Calculations on monoclinic Ge1 Li2 Se3 in #9 with PBEsol yield a K_0 of 29 GPa.
With evGW0@r2SCAN, we obtain for orthorhombic Al1 Ga1 In1 P3 in #20 a theoretical direct gap E_g,dir of 2.185 eV.
Calculations on Mg3Zn4S7 in R3m with r2SCAN+D3(BJ) yield an orientationally averaged electronic relative permittivity ε_r,∞ of 4.667, a direction-averaged n(0) of 2.160 and a n_e − n_o of -0.037.
Calculations on Ag2InGaSSe3 in P1 with HSE06 yield a highest phonon frequency at q = 0 for the cell used in the calculation of 328.2 cm-1 and a ΔH_mix relative to Ag₂In₂SSe₃ (C2) and Ag₂Ga₂SSe₃ (C2) of 0.581 meV/atom.
Calculations on hexagonal Ag3 B1 in #182 (in the Pd₃B lattice) with PBEsol yield a theoretical bandgap of 0.00 eV.
Calculations on wurtzite BeTe ((0001) biaxial strain, ε = +2.4%) with r2SCAN yield a lattice parameter a of 4.085 Å, a lattice parameter c of 6.543 Å, a theoretical density of 4.798 g/cm3, a mean nearest-neighbour (NN) spacing of 2.463 Å, a d_min(Be–first shell) of 2.463 Å and a longest Be–X distance (X = first-shell neighbor) of 2.493 Å. When unstrained BeTe (zincblende, F-43m) is measured, the density is 5.09 g/cm³ (calculated (X-ray) density).
Calculations on orthorhombic Cu6 S4 Se4 Sn1 W1 in #44 with PET-OMat-S (machine-learned potential) yield a lowest ω_opt(Γ) (< 0 if imaginary) of 46.85 cm-1.
Calculations on tetragonal Ag3 Co1 Zn4 in #123 with HISS+SOC yield an average DOS within approximately ±0.2 eV of the Fermi level of 0.216 states/eV per atom.
Calculations on tetragonal Ni1 Pd2 V1 in #123 with r2SCAN+rVV10 yield an average DOS within approximately ±0.2 eV of the Fermi level of 1.216 states/eV per atom and a mean carrier speed at the Fermi energy of 3.198 10⁵ m/s.
With PET-MAD-S 1.6 (machine-learned potential), we obtain for cubic Cu1 Rh2 Si1 in #225 a lowest ω_opt(Γ) (< 0 if imaginary) of 189.0 cm-1.
Calculations on Cu4HgO5 in I4/m with r2SCAN yield an average DOS within approximately ±0.2 eV of the Fermi level of 0.629 states/eV per atom.
Calculations on monoclinic Al4 Au4 Ti1 Zr3 in #12 with EAM (force field) (remark: doubtful: it relaxed to a cell whose proportions differ from the given one's by over 8%) yield a K_0 of 107 GPa.
Calculations on cubic In1 Rh1 in #198 with HSE03 yield a mean atomic volume of 17.0 Å^3/atom. In experiments on In1 Rh1 (Pm-3m), the volume is 16.32 Å³/atom (diffraction).
With EAM (force field), we obtain for Pt5Pd in Cmmm (remark: without LO-TO splitting) a highest Γ-point phonon frequency of 178 cm-1.
With r2SCAN, we obtain for rhombohedral Hf2 La1 Na1 O6 in #146 an orientationally averaged electronic relative permittivity ε_r,∞ of 4.237, a direction-averaged n(0) of 2.058 and a n_e − n_o of -0.044.
Calculations on Y2Mn2IrRuGe4 in C222 with r2SCAN yield a theoretical bandgap of 0.00 eV.
With r2SCAN, we obtain for monoclinic S2 Y1 in #12 an ε(0) of 11.2.
Calculations on orthorhombic Cd1 Hg1 S3 Se1 Zn2 in #38 ((100) biaxial strain, ε = +0.75%) with HSE06 yield a longest Hg–X distance (X = first-shell neighbor) of 2.579 Å and a strain perpendicular to the (100) plane of -0.631 %.
With r2SCAN, we obtain for tetragonal Cs2 H4 Sr1 in #139 (in the Cs₂CaH₄ lattice) a lowest ω_opt(Γ) (< 0 if imaginary) of 47.82 cm-1, an orientationally averaged electronic relative permittivity ε_r,∞ of 3.100, a direction-averaged n(0) of 1.761 and a n_e − n_o of 0.004.
Calculations on tetragonal As1 Ge1 Ru2 Sr1 in #107 ((001) biaxial strain, ε_∥ = +3%, ε_⊥ = 0) with HSE06 yield an average DOS within approximately ±0.2 eV of the Fermi level of 0.365 states/eV per atom, an elastic strain energy of 29.99 meV/atom and a half-trace of the in-plane stress tensor (compression negative) of 8.022 GPa.
With r2SCAN, we obtain for Hf2CoCuGe2 in P3m1 a ΔE_f of -0.58 eV per atom.
Calculations on Ga2Al2In3P7 in Imm2 with PBEsol yield a ΔE_f of -0.36 eV per atom.
With PET-MAD-S 1.6 (machine-learned potential), we obtain for orthorhombic Hg1 S6 Zn5 in #21 a K_0 of 71 GPa.
With LAK, we obtain for tetragonal Br5 Ga1 Na4 in #87 a hole conductivity effective mass (directional harmonic mean) of 0.657 m_e.